At the r²SCAN level, SnGeSi (P3m1) (+2.4% uniaxial strain along [0001]) shows a unit cell dimension a of 4.154 Å, a unit-cell parameter c of 10.49 Å, a calculated density of 4.646 g/cm^3, a mean NN distance of 2.544 Å, a shortest Ge nearest-neighbour distance of 2.493 Å and a maximum first-shell bond length around germanium of 2.601 Å.

According to GGA-PBEsol, tetragonal SrPbZrTiO₆ (P4mm) (+1.5% uniaxial strain parallel to [001]) has an atomic volume of 13 Å³ per atom.

At the GGA-PBEsol level, trigonal Mg₃Zn₂CdS₃Se₃ (P31m) shows a unit cell dimension a of 7.030 Å, a unit-cell parameter c of 6.556 Å, a calculated density of 3.841 g/cm^3, a mean NN distance of 2.410 Å, a shortest Se nearest-neighbour distance of 2.438 Å and a maximum first-shell bond length around selenium of 2.622 Å.

According to GGA-PBE, orthorhombic CoPdB (Ima2) has a density of states within about 0.2 eV of the Fermi energy of 0.945 states/eV per atom, a near-EF spin polarization of -44.75 % and a highest spin magnetic moment among all atomic sites of 0.775 Bohr magnetons.

According to r²SCAN, monoclinic K₂Co₂O₃F₂ (Cm) has a highest spin magnetic moment among all atomic sites of 2.820 Bohr magnetons.

At the PET-MAD-S 1.6 (machine-learned potential) level, Zn3InAlO6 (R3m) (+2% uniaxial strain along [0001], other dimensions held) shows a minimum optical phonon frequency ω_min at the Γ point (imaginary modes negative) of 56.81 cm⁻¹.

At the GGA-PBEsol level, Ag6SnSb (Pmm2) (+1% biaxial strain in the (001) plane) shows a unit cell dimension a of 4.796 Å, a b of 6.018 Å, a unit-cell parameter c of 5.137 Å, a calculated density of 9.941 g/cm^3, a mean NN distance of 2.922 Å and a shortest Ag nearest-neighbour distance of 2.906 Å.

At the HSE level, rhombohedral Mn₂TiSnO₆ (R3) shows a calculated min. direct gap of 2.807 eV and a highest spin magnetic moment among all atomic sites of 4.547 Bohr magnetons.

In experiments on ZrSiO4 (phase not stated) at ambient pressure, the band gap is 6.5 eV. At the PBE0@PBE level, ZrSiO4 (P2/c) (at 1.5 GPa) shows a calculated bandgap energy of 6.2 eV.

According to r2SCAN+D3(BJ), trigonal ordered InSe₀.₇₅S₀.₂₅ (P3m1) has a calculated bandgap energy of 0.9 eV.

At the GGA-PBEsol level, Ag4FCl3 (P4/mmm) (-0.5% biaxial strain in the (110) plane) shows an atomic volume of 19 Å³ per atom.

At the GGA-PBEsol level, orthorhombic Ba₂CuCrF₈ (Fmmm) (ε_biax = +1.5% in the (100) plane) shows a highest spin magnetic moment among all atomic sites of 3.458 Bohr magnetons.

At the r2SCAN+rVV10 level, orthorhombic Pb₃C₂Ge (Imm2) (remark: doubtful: it includes the strain energy of another functional's geometry) shows a ΔHf of 1.1 eV per atom.

At the r²SCAN level, orthorhombic KNaNiF₄ (Fmm2) (ε_biax = -0.5% in the (001) plane) shows an electron effective mass of 5.16 m_e.

According to GGA-PBEsol, hexagonal WC₂ (P6₂22) has a density of states within about 0.2 eV of the Fermi energy of 0.317 states/eV per atom.

Experiment gives La2NiO4 (Cmce) a volume of 13.46 Å³/atom (diffraction). At the PET-OMat-S (machine-learned potential) level, orthorhombic La₂NiO₄ (Fmmm) shows an atomic volume of 14 Å³ per atom.